Simulation summary

| formula | symmetry | measured | theory | remark | volume [Å³ per atom] |
|---|---|---|---|---|---|
| Y3IrNi2Al3 intermetallic | P-62m, no. 189 | - | PBEsol | - | 18.1 |
| Ti3Cu2AgS8 (titanium copper silver sulfide) | R-3m, no. 166 | - | HISS+SOC | - | 18.4 |
| TiAuAl | I4mm | - | EAM (force field) | doubtful: it relaxed to a cell whose proportions differ from the given one's by over 8% | 17.7 |
| SrCaScCuO6 | F-43m | - | MS-PBEl | - | 12.1 |
| Cu2PdCo4Pt intermetallic | P4/mmm, no. 123 | - | EAM (force field) | doubtful: it relaxed to a cell whose proportions differ from the given one's by over 8% | 12.1 |
| Ca3TeC3 | P-6m2, no. 187 | - | MACE-MPA-0 (machine-learned potential) | - | 20.2 |
| La2Hf intermetallic | Immm, no. 71 | - | r²SCAN | - | 30.4 |
| indium monophosphide | - | volume 25.41 Å³/atom (diffraction) | Vashishta (force field) | - | 25.3 |
| Fe4PdNi5 intermetallic | Pmmm, no. 47 | - | EAM (force field) | - | 11.7 |
| CsHIF7 | P-1, no. 2 | volume 16.32 Å³/atom (120 K, diffraction) | PBEsol | - | 17.1 |
| Ru5Si (ruthenium silicide) | P2/m, no. 10 | - | PET-MAD-S 1.6 (machine-learned potential) | - | 13.4 |
| Sr2Pd3ZnAl4 intermetallic | P-4m2, no. 115 | - | HSE06 | - | 20.4 |
| Ti2WCr3 intermetallic | P4/mmm, no. 123 | - | r²SCAN | - | 14.3 |
| Ga4Cu2P2Se3S | C2, no. 5 | - | PBEsol | - | 20.5 |
| SrCuInS3 (strontium copper indium sulfide) | P21/m, no. 11 | - | r²SCAN | - | 21.8 |
| PtPd8As2 (platinum palladium arsenide) | C2/m, no. 12 | - | r²SCAN | - | 15.3 |
| Ga2PbBr6 (gallium lead bromide) | R3, no. 146 | - | optPBE-vdW | - | 35.0 |
| BeAg2SiTe4 | Fmm2 | - | BEEF-vdW | - | 29.4 |
| LaPd3RhHg intermetallic | R3m, no. 160 | - | BEEF-vdW | - | 19.4 |
| HfSn2Se6 (hafnium tin selenide) | P-31m, no. 162 | - | r²SCAN+D3(BJ) | - | 26.4 |
| ZnCu2SiS3Te | Cm, no. 8 | - | PET-OMAD-S+D3(BJ) (machine-learned potential) | - | 18.7 |
| ScInZnSe3 (scandium indium zinc selenide) | Cmcm, no. 63 | - | PET-OMat-S (machine-learned potential) | - | 25.4 |
| Ga4SiGeSe2 | I-4, no. 82 | - | r²SCAN | - | 23.4 |
| Hf2MnFe3 intermetallic | R-3m, no. 166 | - | MACE-MPA-0 (machine-learned potential) | - | 14.3 |